Simulation summary

hexagonal C2Tl2Zr3 (space group P6_3/mmc, no. 194)
functional: DFT-PBEsol
mean atomic volume: 18 Å³ per atom

monoclinic Ir23La6Nd4 (space group C2/m, no. 12)
functional: DFT-r2SCAN
mean atomic volume: 19 Å³ per atom

ε-NNb (space group P6_3/mmc, no. 194)
functional: DFT-r2SCAN
mean atomic volume: 11 Å³ per atom
lab value: NNb (Fm-3m): volume = 10.50 Å³/atom (diffraction)

monoclinic HfRb2Te3 (space group C2/m, no. 12)
functional: r2SCAN+rVV10
mean atomic volume: 37 Å³ per atom